Crystal, Symmetry, System, Theory, Remark, Result, experiment
CdSnSe, "P3m1, no. 156", -, PBEsol, -, "stiffness matrix element C13 43.77 GPa; stiffness matrix element C33 77.62 GPa; stiffness matrix element C44 29.40 GPa; Poisson's ratio (Voigt–Reuss–Hill average) 0.326; speed of sound (longitudinal, polycrystalline) 3.275 km s⁻¹; v_t (polycrystal) 1.665 km s⁻¹", -
Mg4RhAg, "P4/mmm, no. 123", -, PBEsol, without LO-TO splitting, highest Γ-point phonon frequency 338 cm^-1, -
ZnGa2SnN4, "I-42m, no. 121", -, PBEsol, doubtful, ε(0) 12.3, -
Cu3Au-type TiPt3, -, 8 GPa, PET-OMat-S (machine-learned potential), -, volume per atom 14.9 Å³/atom, TiPt3 (Pm-3m) at ambient pressure: volume = 14.80 Å³/atom (diffraction)
Al3SbAs2, "I-4m2, no. 119", -, r²SCAN+D3(BJ), -, volume per atom 24.6 Å³/atom, -
Al3N2P, "I-4m2, no. 119", -, N12, -, shear modulus (VRH average) 72.53 GPa; VRH-averaged elastic modulus E 188.2 GPa; stiffness matrix element C11 286.7 GPa; stiffness matrix element C12 70.16 GPa; stiffness matrix element C13 133.3 GPa, -
Rb2AuCuSe2, "C2/m, no. 12", +2% uniaxial strain parallel to [001], r2SCAN, -, maximum distance from Rb to its first-shell neighbors 3.746 Å; mean transverse strain ε_trans -0.529 %, -
Sn2GeSi5, P3m1, +0.8% biaxial strain in the (0001) plane, r2SCAN, -, unit cell dimension a 4.084 Å; unit cell dimension c 13.40 Å; calculated density 3.864 g cm⁻³; average nearest-neighbor distance 2.461 Å; shortest Ge nearest-neighbour distance 2.416 Å; maximum distance from Ge to its first-shell neighbors 2.480 Å, -
LaAlF6, "Fm-3m, no. 225", -, SevenNet-l3i5 (machine-learned potential), -, volume per atom 18.1 Å³/atom, -
Ca3AsBrCl2, "P4/mmm, no. 123", -, GAM, -, softest optical mode frequency at q = 0 (negative if unstable) -81.91 cm^-1; average high-frequency dielectric constant 4.553; zero-frequency electronic refractive index (directional average) 2.134, -
CoAgTe4, "P2/m, no. 10", 1 GPa, r2SCAN, without LO-TO splitting, highest Γ-point phonon frequency 241 cm^-1, -
Cu9Sn2Rh, "Immm, no. 71", -, r2SCAN, -, calculated density 9.429 g cm⁻³; average nearest-neighbor distance 2.580 Å; unit cell dimension a 3.816 Å; cell length b 7.533 Å; unit cell dimension c 11.18 Å; average bond length from Sn to its 12 closest atoms 2.697 Å, -
ZnIr2Se4, "Fd-3m, no. 227", -, PET-OMAD-S (machine-learned potential), -, softest optical mode frequency at q = 0 (negative if unstable) 82.58 cm^-1; isotropic average of the lattice thermal conductivity tensor at room temperature 17.70 W/mK; direction-averaged lattice contribution to the thermal conductivity at room temperature with every element isotopically pure 18.02 W/mK, -
Ca3Pb6BiSb2, "C2/m, no. 12", lattice parameters set to Ca3In6BiSb2 values, r2SCAN, -, density of states within about 0.4 eV of the Fermi energy 0.455 states/eV per atom, -
La2CaSnO6, "R-3, no. 148", -, PBEsol, -, "stiffness matrix element C33 153.7 GPa; stiffness matrix element C44 45.04 GPa; Poisson's ratio (Voigt–Reuss–Hill average) 0.279; speed of sound (longitudinal, polycrystalline) 5.340 km s⁻¹; v_t (polycrystal) 2.959 km s⁻¹; elastic-constant Debye temperature T_D 403.4 K", -
Sr3CdC4N8, "R-3m, no. 166", -, PET-OMAD-S (machine-learned potential), -, stiffness matrix element C44 8.50 GPa; largest normal-mode wavenumber at the simulation cell's Brillouin-zone center 2047 cm^-1; alloy formation enthalpy from the R-3m parent compounds CdCN2 and SrCN2 17.15 meV atom⁻¹; Poisson's ratio (Voigt–Reuss–Hill average) 0.377, -
Ba3CaAu, Pm-3m, -, WC, -, density of states within about 0.2 eV of the Fermi energy 0.848 states/eV per atom, -
Ta2SiB, "P63/mmc, no. 194", -, SCAN, -, theoretical E_gap 0.00 eV, -
VCu4, "C2/m, no. 12", -, LDA, not the ground state, magnetization M 0.00 μB/atom, -
Ga4AlP3As2, "Imm2, no. 44", -, r2SCAN, -, theoretical smallest valence-to-conduction band gap at the same k-point 1.640 eV, -
MgPtZnIn, "F-43m, no. 216", -, PBEsol, without LO-TO splitting, highest Γ-point phonon frequency 239 cm^-1, -
Ti2Ru3Ga, "P4/mmm, no. 123", -, revTPSS, -, enthalpy of formation -0.69 eV per atom, -
niobium monotelluride (NbTe), "P63/mmc, no. 194", -, r²SCAN+SOC, -, volume per atom 21.8 Å³/atom, -
TaWSi2C4, "P3m1, no. 156", -, PET-OMAD-S (machine-learned potential), -, bulk modulus B_0 218 GPa, -
Hg2BrI, P42cm, -, r²SCAN+D3(BJ), -, volume per atom 32.9 Å³/atom, -
Si4Ge3Sn, "Pm, no. 6", -, PBEsol, -, softest optical mode frequency at q = 0 (negative if unstable) 45.53 cm^-1, -
RuSF, "P3m1, no. 156", -, r²SCAN+rVV10, -, volume per atom 15.2 Å³/atom, -
SrMgNI, "P63mc, no. 186", -, r2SCAN, -, theoretical E_gap 2.18 eV, -
Pb4S2SeTe, "P4mm, no. 99", +1.5% uniaxial strain parallel to [100], HISS+SOC, "doubtful: the k-points may have missed a band edge, or a crossing of bands", theoretical E_gap 0.18 eV, -
AgHg2GaTe4, "I-42m, no. 121", -, PET-OMAD-S (machine-learned potential), -, enthalpy of formation -0.17 eV per atom, -
Nb2Ge3, "I4/mmm, no. 139", lattice parameters set to W2Ge3 values, LDA, -, density of states within about 0.2 eV of the Fermi energy 0.489 states/eV per atom, -
Cu4SnPbTe6, "Cm, no. 8", -, MS2, -, density of states within about 0.4 eV of the Fermi energy 0.355 states/eV per atom, -